Compound, Symmetry, Case, Method, Remark, Result, experiment
beta-diniobium nitride(11-20) slab, "P-31m, No. 162", film thickness 10.5 Å, PBE, -, work function 3.48 eV, -
alpha-Sn, Fd-3m, "As substituting for Sn, 1 in 32", PBE, doubtful, substitution energy 0.27 eV, -
HfO2, Pca21, "(100) surface, 13.2 Å film", r²SCAN, -, theoretical smallest direct gap 4.667 eV, "bulk HfO2 (monoclinic, P21/c): smallest direct gap = 5.61 eV (powder, 300 K, diffuse reflectance)"
HfNiGe2, Pmn21, -, PBE, doubtful: it includes the strain energy of another functional's geometry, formation energy -0.35 eV per atom, -